DFT results

Within SevenNet-0 (machine-learned potential), SnIn2 (space group Fm-3m) is found to have a volume of 31.9 Å³ per atom. InAl5P6 (space group Cm) (-1% uniaxial strain along [010]) was studied in revPBE, where its calculated band gap equals 1.75 eV. CaCsClI2 (space group P4/mmm) was studied in MACE-MPA-0 (machine-learned potential), where its volume equals 43.0 Å³ per atom. Ga4SnSiO10 (space group Amm2) was studied in HSE06@PBE, where its calculated band gap equals 4.00 eV. Within HSE, TiGe3O8 (space group C2/m) (same cell size and shape as TiSi3O8) is found to have a calculated band gap of 4.06 eV. ZnTe (space group F-43m) was studied in GW (G0W0 from PBE), where its calculated smallest direct gap equals 2.039 eV. In experiments on ZnTe (F-43m), the band gap is 2.26 eV (298 K). ordered Si0.5Sn0.5 (space group Pmma) was studied in r²SCAN (remark: without LO-TO splitting), where its top optical phonon equals 404 cm⁻¹. rock salt NaCl was studied in GGA-PBE (remark: doubtful; without LO-TO splitting), where its top optical phonon equals 154 cm⁻¹. As measured, NaCl (Fm-3m) has a highest zone-centre phonon of 164 cm⁻¹ (film, far-infrared transmission). TaMoS3Te (space group P3m1) was studied in r²SCAN, where its density of states within about 0.2 eV of the Fermi level equals 0.454 states/eV per atom. Within GGA-PBEsol, MgV2O4 (space group I41/amd) (-0.5% biaxial strain in the (001) plane) is found to have a density of states within about 0.4 eV of the Fermi level of 0.612 states/eV per atom, an energy relative to the unstrained cell of 0.274 meV/atom and a mean in-plane stress, positive in tension of -1.089 GPa. AlTi (space group P-6m2) (under biaxial strain of +1.6% in the (11-20) plane) was studied in GGA-PBE, where its strain normal to the (11-20) plane equals -1.944 %. Within DFT-LDA, TiAsCl (space group P3m1) is found to have a calculated band gap of 0.45 eV. Al3Ga3WO12 (space group R3) was studied in GGA-PBE (remark: doubtful), where its mean electron mass equals 4.74 electron masses. ordered Sn0.5Ge0.5O2 (space group Pmn2_1) (+2% uniaxial deformation along [100]) was studied in PET-OMAD-S (machine-learned potential), where its energy relative to the unstrained cell equals 3.988 meV/atom and its uniaxial stress, positive in tension equals 5.885 GPa. Sn3NbS8 (space group Cmmm) (under 1.5 GPa) was studied in r²SCAN, where its calculated band gap equals 0.00 eV. anti-Ruddlesden–Popper Ba4As2O (space group I4/mmm) (+2.4% biaxial strain in the (100) plane, other dimensions held) was studied in PBEsol+D3, where its calculated band gap equals 0.81 eV. AgSrSCl (space group P4/nmm) was studied in GGA-PBEsol, where its energy of formation equals -1.41 eV per atom. ScAlN2 (space group Cm) (-1.5% biaxial strain in the (010) plane) was studied in r²SCAN, where its longest distance from Al to its first shell of neighbours equals 1.957 Å. Al2BN3 (space group P3m1) was studied in PET-OMat-S (machine-learned potential), where its volume equals 9.1 Å³ per atom. Within DFT-LDA, luzonite-type In3GaAs4 (space group P-43m) (-4.5% uniaxial strain along [110]) is found to have a volume of 25.5 Å³ per atom. Within SCAN, MgCdZn2O4 (space group Pm) (remark: doubtful: it includes the strain energy of another functional's geometry) is found to have an energy of formation of -1.81 eV per atom. Within r²SCAN, Ta3LuO9 (space group P2_1/m) (under biaxial strain of -1.5% in the (100) plane) is found to have a lattice constant a of 5.259 Å, a lattice constant b of 7.310 Å, a lattice constant c of 8.106 Å, a density of 9.193 g/cm³, a mean distance to the nearest neighbour of 1.954 Å and a shortest distance from Lu to its first shell of neighbours of 2.284 Å. Within PET-OMat-S (machine-learned potential), NbTi5C3N3 (space group Cm) ([100] axis strained by -2.4%, remaining dimensions unchanged) is found to have an energy relative to the unstrained cell of 8.610 meV/atom and a uniaxial stress, positive in tension of -11.49 GPa. BiAg4 (space group Ccce) was studied in r2SCAN+rVV10, where its density of states within about 0.2 eV of the Fermi level equals 0.301 states/eV per atom.